Simulation summary

When NiO2 (I4/m) is calculated with DFT (LDA), the V/N is 10.0 Å3/atom.

We ran MACE-MPA-0+D3(BJ) (machine-learned potential) on KNbS3 (R3m) and found that its V/N is 23.2 Å3/atom.

When Sc3PbC (Pm-3m) (-0.75% biaxial strain in the (001) plane) is calculated with PET-MAD-S 1.6 (machine-learned potential), the V/N is 18.6 Å3/atom.

We ran r2SCAN+rVV10 on BN (P-6m2) and found that its V/N is 8.8 Å3/atom. Experiment gives BN (F-43m) a volume of 5.91 Å³/atom (diffraction).